Calculated properties

α-CaF2, biaxially strained by +1.5% in the (110) plane | SCAN+rVV10 | calculated VBM–CBM gap: 7.78 eV [expt.: unstrained CaF2 (Fm-3m): band gap 12.0 eV (approximate value)]
CoSe2 (C2/m, no. 12), 9 GPa | HISS | calculated VBM–CBM gap: 0.00 eV [expt.: CoSe2 (Pa-3) at ambient pressure: band gap 0 eV (a metal, no gap)]
V3Co2 (C2/c, no. 15), in the unit cell of Mn3Co2 | HSE06 | calculated VBM–CBM gap: 0.00 eV
Co2Si3 (P-4c2) | r²SCAN | calculated VBM–CBM gap: 0.00 eV
SrCa2Te3 (C2/c) | PBEsol | calculated VBM–CBM gap: 1.41 eV
Zr6FeZn5 (Immm, no. 71) | r²SCAN | calculated VBM–CBM gap: 0.00 eV
Sr2Bi2O2Se3 (C2/m, no. 12), 4 GPa | PBEsol | calculated VBM–CBM gap: 0.80 eV
Pb4SnS3Se2 (I4/mmm, no. 139), 1 GPa | AM05 | calculated VBM–CBM gap: 0.00 eV
hexagonal WC (P-6m2) | HSEsol | calculated VBM–CBM gap: 0.00 eV [expt.: band gap 0 eV (a metal, no gap)]
ordered Hg0.6Zn0.4Te (Cm, no. 8) | HSE06 | calculated VBM–CBM gap: 0.68 eV
PtMn8 (I4/mmm, no. 139) | LDA | calculated VBM–CBM gap: 0.00 eV
RbSmO2 (R-3m, no. 166) | r²SCAN | calculated VBM–CBM gap: 0.00 eV
AuCl3 (P21/c) | GW (G₀W₀@r2SCAN) | calculated VBM–CBM gap: 3.62 eV
WReS2Te2 (Cm), at 6 GPa | rVV10 | calculated VBM–CBM gap: 0.00 eV
PbCdSn2TeSe3 (Pmm2, no. 25) | HSE06 | calculated VBM–CBM gap: 0.00 eV
Ta2Pd3Au4 (C2/m, no. 12) | HISS+SOC | calculated VBM–CBM gap: 0.00 eV